Calculated properties

Al2CS in R3m, (11-20) surface, 6.9 Å film by HSE06 → ionization energy 5.3 eV
matlockite PbFCl(100) surface, 4.1 Å film by LDA → calculated band gap 3.6 eV; vs expt.: bulk PbFCl (P4/nmm): optical gap = 4.59 eV (single crystal, transmission edge)
AuCoAs₂(112̄0) surface in P3̄m1, 3.8 Å film by PBE → mean distance to the nearest neighbour 2.386 Å, distance between the film's outermost nuclei 2.415 Å, shortest distance between two atoms 2.304 Å
thortveitite-type Y₂Si₂O₇, aluminum substituting for silicon (Al_Si), 1 in 6 by PBEsol → substitution energy 2.7 eV
Ti₃MnO₈ in P6₃mc, neutral missing oxygen atom (V_O) (site 2 of 4), 24-atom cell by HSE03 → calculated widest gap near the Fermi level 1.655 eV, calculated gap between filled and empty levels 0.655 eV, net spin moment of the cell 8 μB, largest spin moment on one atom 3.675 μB
CdHgSTe in P3m1 by PBEsol → volume 30 Å³ per atom
Ga₄TeSe₂S in P3m1, neutral gallium antisite on the tellurium site (Ga_Te), 32-atom cell by r²SCAN+D3(BJ) (remark: doubtful: the moment doesn't fit the electron count, so bands are partly filled on this k-mesh) → calculated gap between filled and empty levels 0.000 eV
Ti₃NbC₂ in Imm2, tantalum substituting for titanium (Ta_Ti) (site 2 of 3), 16.7% Ta by rSCAN → density of states within about 0.4 eV of the Fermi level 0.606 states/eV per atom
AgCuF₄ in P2₁/c by PET-MAD-S 1.6 (machine-learned potential) → shear modulus (Hill average) 13.36 GPa, Young's modulus (Hill average) 33.60 GPa, Poisson's ratio (Hill average) 0.258, longitudinal speed of sound in a polycrystal 2.782 km/s, transverse speed of sound in a polycrystal 1.589 km/s, elastic Debye temperature 223.9 K
bcc V(110) surface, 4.2 Å film by r2SCAN → calculated band gap 0.0 eV; vs expt.: bulk V (Im-3m): band gap = 0 eV (a metal, no gap)
Cd₃SSe₂ in P3̄m1, neutral selenium antisite on the sulfur site (Se_S), 24-atom cell by PBE+D3(BJ) → density of states within about 0.4 eV of the Fermi level 0.140 states/eV per atom
KNaLi6Pb2O8 in P1 by PBEsol → static dielectric constant 13
B1 KF(001) surface, 15.9 Å film by PBEsol → electron affinity 0.7 eV
In5PAs4 in R3m, (11-20) surface, 4.3 Å film by PBEsol → mean distance to the nearest neighbour 2.560 Å, distance between the film's outermost nuclei 2.763 Å, shortest distance between two atoms 2.485 Å
CuBiOTe in P4/nmm, N substituting for O, 12.5% N by r2SCAN → lattice constant a 4.028 Å, lattice constant c 9.793 Å, mean distance from the doped site to its 4 nearest neighbours 2.278 Å, change in volume per atom 1.490 %
In3SbBi2 in Pmm2 by PBEsol (remark: doubtful) → density of states within about 0.4 eV of the Fermi level 0.290 states/eV per atom
SnSiO₄ in P2₁, neutral missing oxygen atom (V_O) (site 2 of 4), 24-atom cell, from the pure elements by r2SCAN → formation energy 3.8 eV
D03 TaW₃(110) surface, 9.0 Å film by LDA → surface energy 3.5 J/m²
fergusonite YNbO₄ in C2/c, nitrogen substituting for oxygen (N_O) (4-fold site), 12.5% N by PBEsol → net spin moment of the cell 1 μB, largest spin moment on one atom 0.505 μB
wurtzite CdS(101̄0) surface in P6₃mc, 14.5 Å film by PBE → electron affinity 4.6 eV; vs expt.: CdS (P63mc): electron affinity = 4.5 eV (n-type)
β-Si₃N₄(0001) surface, 7.3 Å film by PBE+D3(BJ) → calculated smallest direct gap 1.951 eV; vs expt.: bulk Si3N4 (γ, spinel, Fd-3m): band gap = 5.05 eV (direct)
2H-SnS₂ by LDA (remark: doubtful: it includes the strain energy of another functional's geometry) → formation energy -0.5 eV per atom; vs expt.: formation enthalpy = -154 kJ/mol (298 K)
Li₂NbAsO₆ in R3, hafnium substituting for niobium (Hf_Nb), 1 in 4 by PBE (remark: doubtful) → net spin moment of the cell 1 μB
PbCdSeTe in R3m by PBEsol → calculated gap between filled and empty levels 0.000 eV
Pt₂NiPd₂ in Cm by PBEsol → density 15.70 g/cm³, mean distance to the nearest neighbour 2.679 Å, lattice constant a 8.537 Å, lattice constant b 3.828 Å, lattice constant c 6.044 Å, β of the conventional cell 134.9 °
HfO₂(100) surface in C2/m, 6.3 Å film by MACE-MPA-0 (machine-learned potential) → surface energy 1.6 J/m²
SnSi₂(110) surface in I4/mmm, 9.4 Å film by PBEsol → mean distance to the nearest neighbour 2.639 Å, distance between the film's outermost nuclei 6.990 Å, shortest distance between two atoms 2.453 Å
WSSe in Pm, 2D slab, 3 layers by r²SCAN+D3(BJ)-ATM (remark: doubtful) → electron affinity 3.4 eV
CoAuSi₄ in R3̄m by LDA → density of states within about 0.2 eV of the Fermi level 0.359 states/eV per atom
PdNiGe₂(100) surface in Pmn2₁, 7.1 Å film by PBEsol → work function 4.6 eV
PtNiSi₂(100) surface in Pmn2₁, 5.3 Å film by PBE → surface energy 1.6 J/m²
Sn₂GeSe₆ in C2/m by PBE+D3(BJ) (remark: without LO-TO splitting) → highest zone-center phonon 251 cm⁻¹